Simulation summary

crystal & space group & experiment & theory & result \\
\hline
aluminum orthoarsenate (AlAsO$_4$) & I$\bar{4}$ & AlAsO4 (P3121): volume = 13.63 Å³/atom (293 K, diffraction) & r2SCAN & average volume per atom 16.4 Å^3/atom \\
Zn2Sn3O8 & P63mc & - & r2SCAN & shear modulus 54 GPa; Young's modulus E 143 GPa \\
C15 Laves phase BaPt$_2$(1 1 1) surface & - & - & RPBE & H adsorption energy (RPBE) -1.123 eV; E$_{ads}$ of CO (RPBE) -2.55 eV; difference in adsorption energy (H minus CO) calculated with the RPBE functional 1.43 eV \\
YPdAu(0 1 1) surface & Cmcm & - & r2SCAN & surface energy γ 1.10 J m-2 \\
HgZnSn$_2$Sb$_4$(1 0 0) surface & I$\bar{4}$ & - & r²SCAN+rVV10 & ionization potential (IP) 4.94 eV \\
GaAlTe$_3$ & Cc & - & r2SCAN & shear modulus 18 GPa; Young's modulus E 44 GPa \\
Li$_2$PbSiO$_4$ & I$\bar{4}$2m & - & r2SCAN & formation energy per atom -2.32 eV/atom \\
Cu2BeGeS4 & I-4 & - & DD-r²SCANH with spin-orbit coupling & calculated band gap E$_g$ 2.17 eV \\
Mn$_6$Co$_5$In & Cmmm & - & r2SCAN & shear modulus 91 GPa; Young's modulus E 228 GPa \\
Al$_5$Ti$_3$N$_8$ & R$\bar{3}$m & - & r2SCAN & shear modulus 208 GPa; Young's modulus E 500 GPa \\
rock-salt BaO & Fm-3m & smallest direct gap = 3.98 eV (NaCl type, single crystal, 2 K, direct gap at X point), density = 5.992 g/cm³ & r²SCAN0 & calculated direct band gap 4.23 eV; crystallographic density D$_x$ 6.06 g cm⁻³; energy above the lowest-energy combination of other phases -532 meV atom⁻¹ \\
La$_{31}$Y & Pm$\bar{3}$m & - & r2SCAN & average volume per atom 36.9 Å^3/atom \\
Hf$_6$CN(11$\bar{2}$2) surface & P$\bar{3}$1c & - & r2SCAN & work function φ 4.01 eV \\
FeAl3 & P42/mnm & - & HSE06 & calculated band gap E$_g$ 0.65 eV \\
HgSiN$_2$ & Pna2$_1$ & - & HSE06 & magnetic moment per atom 0.00 μB per atom \\
τ4-FeAl$_3$Si$_2$(1 1 0) surface & Pbcn & - & r2SCAN & energy of chlorine adsorption with the regularized-restored SCAN (r²SCAN) functional -1.547 eV \\